r2SCAN predicts that Ta2NbWMo2 (Cmm2, No. 35) has a theoretical electronic band gap of 0.0 eV.

Measurements on unstrained BAs (zincblende, F-43m) find a band gap of 1.83 eV (single crystal, UV-Vis transmission). HSE06@PBE predicts that cubic boron arsenide (biaxial ε∥ = -0.8%, (001) plane) has a theoretical electronic band gap of 1.8 eV.

Experimentally, unstrained SiSe2 (phase not stated) has a band gap of 2.4 eV. HSE06@PBE predicts that orthorhombic silicon diselenide (+1.5% biaxial (001) strain at constant perpendicular cell length) has a theoretical electronic band gap of 2.7 eV.

HSE06@PBE predicts that Ge5SiN8 (I-4, No. 82) (biaxial ε∥ = -1%, (001) plane) has a theoretical electronic band gap of 3.9 eV.

Experimentally, Si0.5Ge0.5 (alloy, amorphous) has an optical gap of 1.45 eV (film, hydrogenated a-Si,Ge:H, about 50 at.% Ge, glow discharge, Tauc plot). GW (G₀W₀@PBE) gives SiGe (Pmm2, No. 25) a theoretical electronic band gap of 1.0 eV.

PBE gives KLaTi2O6 (P4/mmm, No. 123) (in the KLaHf2O6 lattice) a theoretical electronic band gap of 1.5 eV.

PBEsol gives VZrN2Cl (F222, No. 22) a theoretical electronic band gap of 0.0 eV.

PBE gives TaNb2B2 (P4/mbm, No. 127) (biaxial ε∥ = +1.5%, (001) plane) a theoretical electronic band gap of 0.0 eV.